Task: estimate the DFT-PBEsol result for a (100) slab of Hg4ZnSe2Te3 (space group Imm2) (6.6-Å-thick slab).
Answer: electron affinity 4.32 eV

Q: What does TM give for a (001) film of Tl2ZrBr6 (about 12 Å thick (on the ordered crystal's own axes), with I for the outermost Br)?
A: The electron affinity is 3.92 eV.

Task: estimate the DFT-r2SCAN result for a (100) slab of ordered Cd0.5Hg0.5S (space group P-4m2) (14.5-Å-thick slab).
Answer: electron affinity 4.87 eV

Task: estimate the rVV10 result for a (100) slab of Ag3PSe4 (space group Pmn21) (15.7-Å-thick slab).
Answer: electron affinity 4.61 eV

Q: What does r²SCAN+D3(BJ)-ATM give for a (110) slab of Sr2ZnPAs (space group Cmc21) (4.1-Å-thick slab)?
A: The electron affinity is 1.81 eV.

Task: estimate the TASK result for a (110) slab of CaC4O4 (space group I41/amd) (4.9-Å-thick slab).
Answer: electron affinity 2.56 eV

Q: What does HISS give for a (010) slab of In2Ga3AsSb4 (space group Imm2) (8.8-Å-thick slab)?
A: The electron affinity is 4.00 eV.

Task: estimate the DFT (LDA) result for a slab model of the (001) surface of RbNaCdO2 (~7 Å thick, indexed on the ordered crystal's axes).
Answer: electron affinity 2.78 eV

Q: What does r²SCAN+D3(BJ) give for a nanosheet of SrO4Cl2 (space group Ccce) (1L)?
A: The electron affinity is 1.60 eV.

Q: What does DFT (LDA) give for a (100) slab of YSc4N5 (space group I4/m) (14.4-Å-thick slab)?
A: The electron affinity is 3.64 eV.

Task: estimate the DFT-HSE06 result for the (010) surface of ScIn2GaN4 (space group Cm) (6.4 Å film).
Answer: electron affinity 3.99 eV

Q: What does HSE12 give for a sheet of BiSeI (space group P21/m) (2 layers)?
A: The electron affinity is 4.42 eV.
Experiment gives BiSeI (Pnma) an electron affinity of 4.1 eV (film, UPS ionisation energy minus the measured optical gap).

Task: estimate the DFT-PBEsol result for the (11-20) surface of Sr2TeBr2 (space group P-3m1) (9.5 Å film).
Answer: electron affinity 2.21 eV

Task: estimate the HSE12s result for a (111) slab of antifluorite Mg2C (9.4-Å-thick slab).
Answer: electron affinity 2.01 eV

Q: What does HISS give for a nanosheet of ordered Hf0.6Ti0.4S2?
A: The electron affinity is 5.32 eV.

Q: What does rVV10 give for a nanosheet of ordered MoS1.2Se0.8 (space group Cm) (2-layer)?
A: The electron affinity is 4.34 eV.

Task: estimate the DFT-PBEsol result for a (010) slab of CdZn2O3 (space group Cc) (5.0-Å-thick slab).
Answer: electron affinity 4.47 eV

Q: What does DFT-HSE06 give for a (11-20) slab of ZnSe (space group R3m) (4.0-Å-thick slab)?
A: The electron affinity is 2.94 eV.
When ZnSe (F-43m) is measured, the electron affinity is 4.1 eV.

Task: estimate the DFT-r2SCAN result for a (010) slab of Sc2InN3 (space group Pmmn) (6.8-Å-thick slab).
Answer: electron affinity 2.52 eV

Q: What does optB88-vdW give for a (100) slab of NaBaAgSnSe4 (space group I-4) (7.4-Å-thick slab)?
A: The electron affinity is 4.02 eV.

Task: estimate the r²SCAN+D3(BJ) result for a nanosheet of CoC4N2H8O4 (space group C2/m) (2-layer).
Answer: electron affinity 3.54 eV

Q: What does r²SCAN+D3(BJ) give for a (100) slab of Cs2MoOBr5 (space group I4mm) (3.7-Å-thick slab)?
A: The electron affinity is 4.19 eV.

Task: estimate the DFT-HSE06 result for a (10-11) slab of SrBi2O6 (space group P63/mcm) (6.6-Å-thick slab).
Answer: electron affinity 5.39 eV

Task: estimate the DFT-PBEsol result for the (010) surface of In2Al2AsSb3 (space group P1) (8.8 Å film).
Answer: electron affinity 4.04 eV

Q: What does DFT-HSE06 give for a (11-20) slab of CdS (space group R3m) (6.2-Å-thick slab)?
A: The electron affinity is 3.71 eV.
In the lab, CdS (P63mc) shows an electron affinity of 4.5 eV (n-type).

Task: estimate the SCAN+rVV10 result for a (010) slab of SnHg3Se4 (space group Pmn21) (15.0-Å-thick slab).
Answer: electron affinity 4.00 eV

Q: What does TPSS give for a (11-20) slab of AlBNP (space group P3m1) (4.7-Å-thick slab)?
A: The electron affinity is 3.89 eV.

Q: What does DFT-HSE06 give for a (11-20) slab of Cs2PbF6 (space group P-3m1) (12.8-Å-thick slab)?
A: The electron affinity is 3.80 eV.

Q: What does optPBE-vdW give for a (010) slab of suredaite (PbSnS3) (3.9-Å-thick slab)?
A: The electron affinity is 3.95 eV.

Task: estimate the DFT-HSE06 result for a nanosheet of GaAlSe3.
Answer: electron affinity 4.20 eV

Q: What does r²SCAN+D3(BJ) give for a sheet of Te2As2S (space group P-1) (1 layer)?
A: The electron affinity is 4.80 eV.

Task: estimate the BEEF-vdW result for a (11-20) slab of Ga4BAs4Sb (space group R3m) (7.9-Å-thick slab).
Answer: electron affinity 4.25 eV